Computed values

In the lab, unstrained C4H10Cl2N10Zn (C2/c) shows a volume of 11.06 Å³/atom (120 K, diffraction). At the HSE06+D3 level, C₄H₁₀Cl₂N₁₀Zn in C2/c, monoclinic (+2.4% biaxial strain in the (001) plane) shows a mean atomic volume of 11 Å^3/atom.

At the OFR2 level, Mo₃Ru₄Co in Cmm2, orthorhombic shows a mean atomic volume of 14 Å^3/atom.

According to PBEsol+D3(BJ), CdZn4S2Se3 in Imm2 (-1% biaxial strain in the (100) plane) has a mean atomic volume of 21 Å^3/atom.

As measured, Ni2CuSn (Fm-3m) has a volume of 13.05 Å³/atom (diffraction). At the DFT (LDA) level, Ni₂CuSn in P4/mmm, tetragonal shows a mean atomic volume of 12 Å^3/atom.

According to r²SCAN+D3(BJ), Ga₂TeSe₄ in C2/m, monoclinic has a mean atomic volume of 26 Å^3/atom.

At the DFT-PBEsol level, Au₂Ag₂Ga in Cmcm, orthorhombic shows a mean atomic volume of 17 Å^3/atom.

At the AM05 level, CsPH in P1, triclinic shows a mean atomic volume of 33 Å^3/atom.

At the DFT-HSE06 level, Ni₉GeSb₂ in P4/mmm, tetragonal (-3% uniaxial strain along [001]) shows a mean atomic volume of 12 Å^3/atom.

According to DFT-r2SCAN, Ti₃Ru₂Ir in I4/mmm, tetragonal (-1.2% biaxial strain in the (001) plane) has a mean atomic volume of 14 Å^3/atom.

According to MACE-MPA-0 (machine-learned potential), Cs₂TlPO₄ in Imm2, orthorhombic has a mean atomic volume of 22 Å^3/atom.

At the DFT-r2SCAN level, Ag₂CdGeSSe₃ in Amm2, orthorhombic shows a mean atomic volume of 26 Å^3/atom.

According to PET-OMat-S (machine-learned potential), MoFe₃B₄ in Pm, monoclinic has a mean atomic volume of 9 Å^3/atom.

According to rVV10, Ta₂Sn₂S₇Se in P3m1, trigonal has a mean atomic volume of 22 Å^3/atom.

At the DFT-PBEsol level, CoNiSi₂ in P2₁, monoclinic shows a mean atomic volume of 11 Å^3/atom.

At the rVV10 level, Sn₂ZrSSe₅ in P3m1, trigonal shows a mean atomic volume of 26 Å^3/atom.

At the DFT-PBEsol level, Nb₂MoO₆ in P3, trigonal shows a mean atomic volume of 11 Å^3/atom.